{"formula": "FeCu", "sg": "#123", "xc": "GGA-PBE", "density of electronic states g(E) within roughly 0.2 eV on either side of the Fermi level [states/eV per atom]": 0.865, "average Fermi velocity [10⁵ m/s]": 3.764, "degree of spin polarisation around E_F [%]": -65.81, "maximum site-projected spin moment [μ_B]": 2.744, "measured": "Fe0.5Cu0.5 (alloy, Fm-3m): ordered moment 2.35 μB (for Fe, low-temperature saturation magnetization)"}
{"formula": "La2Pd4As3P", "sg": "Amm2", "xc": "LAK", "calculated band gap E_g [eV]": 0.00}
{"formula": "zinc-blende SiGe", "case": "(110) slab, H-passivated thin film, t = 4.0 Å", "xc": "GGA-PBE", "calculated minimum vertical band gap [eV]": 2.153}
{"formula": "SnSi₇GeC₇", "sg": "#160", "xc": "DFT-LDA", "bulk modulus B [GPa]": 181}
{"formula": "dicobalt boride", "sg": "#140", "case": "substitutional Se impurity at the B site, 1/8 substitution", "xc": "DFT-LDA", "density of electronic states g(E) within roughly 0.4 eV on either side of the Fermi level [states/eV per atom]": 1.118, "degree of spin polarisation around E_F [%]": -45.88, "net μ_spin per cell [μ_B]": 13.5, "maximum site-projected spin moment [μ_B]": 0.978}
{"formula": "Pb4SnS5", "sg": "Immm", "case": "(010) surface, 5.8 Å film", "xc": "r²SCAN", "calculated band gap E_g [eV]": 1.79, "measured": "bulk Pb0.8Sn0.2S (alloy, Pnma): band gap 1.22 eV (295 K, diffuse reflectance)"}
{"formula": "CoNiO2", "sg": "R-3m", "case": "Cl substituting for O, 1 in 14", "xc": "GGA-PBE", "unit-cell parameter a [Å]": 2.967, "length of lattice vector c [Å]": 15.19, "⟨d_NN⟩ (dopant site, 6-fold coordination) [Å]": 2.353, "ΔV_atom/V_atom [%]": 4.160}
{"formula": "Ga₄TeSeS₂", "sg": "#156", "case": "substitutional Si impurity at the Ga site (site 4 of 4), 1/16 substitution", "xc": "vdW-DF-cx", "remark": "doubtful: it includes the strain energy of another functional's geometry", "substitution energy E_sub [eV]": 1.41}
{"formula": "BaCr₂As₂", "sg": "#139", "case": "(101) slab, d_slab = 3.8 Å", "xc": "SevenNet-l3i5 (machine-learned potential)", "remark": "not the ground state", "surface energy γ [J/m2]": 0.77}
{"formula": "Mo2SeTe3", "sg": "P3m1", "case": "neutral Te vacancy (site 1 of 3), 24-atom cell", "xc": "rev-vdW-DF2", "remark": "doubtful", "net μ_spin per cell [μ_B]": 0.121, "maximum site-projected spin moment [μ_B]": 0.039}
{"formula": "InN", "sg": "F-43m", "xc": "GGA-PBE", "longitudinal acoustic velocity (polycrystalline average) [km/s]": 5.352, "polycrystalline transverse sound velocity [km/s]": 2.789, "θ_D from the mean sound velocity [K]": 368.0, "measured": "InN (P63mc): Debye temperature 660 K (calorimetric, fit over narrow temperature range, heat capacity Debye fit)"}
{"formula": "RuCuAl₄", "sg": "#123", "case": "(101) slab, d_slab = 10.0 Å", "xc": "GGA-PBEsol", "calculated band gap E_g [eV]": 0.00}
{"formula": "β-lutetium pyrosilicate", "case": "(110) slab, d_slab = 5.3 Å", "xc": "GGA-PBE", "ionisation energy [eV]": 6.40}
{"formula": "IGZO", "sg": "#160", "case": "(112̄0) slab, d_slab = 6.6 Å", "xc": "PBE+D3(BJ)", "remark": "doubtful: it includes the strain energy of another functional's geometry", "surface energy γ [J/m2]": 1.25}
{"formula": "Ga₆P₃Sb₂As", "sg": "#6", "xc": "DFT-LDA", "remark": "doubtful: it includes the strain energy of another functional's geometry", "formation energy referenced to the Pm phases of Ga₂PAs and Ga₂PSb [meV per atom]": 13.81}
{"formula": "3R-MoSSe", "sg": "R3m", "xc": "HSEsol", "calculated minimum vertical band gap [eV]": 2.152}
{"formula": "Ga₅AlP₄As₂", "sg": "#156", "xc": "GFN1-xTB (tight binding)", "bulk modulus B [GPa]": 66}
{"formula": "MoWN₂", "sg": "#187", "case": "(112̄0) slab, d_slab = 8.5 Å", "xc": "GGA-PBEsol", "calculated band gap E_g [eV]": 0.00}
{"formula": "orthorhombic GeS", "sg": "Pnma", "case": "sheet, 1 layer", "xc": "rev-vdW-DF2", "electron affinity (EA) [eV]": 3.52, "measured": "GeS (Pnma): electron affinity 4.11 eV (photoemission ionisation energy minus band gap)"}
{"formula": "Cd2ZnSSe2", "sg": "Cm", "case": "(010) surface, 4.2 Å film", "xc": "GGA-PBE", "ionisation energy [eV]": 5.84}
{"formula": "FeCoO4", "sg": "P2/m", "xc": "optB88-vdW", "formation enthalpy [eV/atom]": -1.31}
{"formula": "PdNiGe2", "sg": "Pmn21", "case": "(100) surface, 7.0 Å film", "xc": "RPBE", "remark": "doubtful: it includes the strain energy of another functional's geometry", "surface energy γ [J/m2]": 1.04}
{"formula": "AlGaAs₂", "sg": "#8", "case": "(010) slab, d_slab = 4.0 Å", "xc": "DFT-LDA", "electron affinity (EA) [eV]": 3.98}
{"formula": "WMoCuAl₅", "sg": "#123", "case": "neutral Cu antisite on the W site, simulation box of 32 atoms", "xc": "GGA-PBE", "density of electronic states g(E) within roughly 0.4 eV on either side of the Fermi level [states/eV per atom]": 0.225}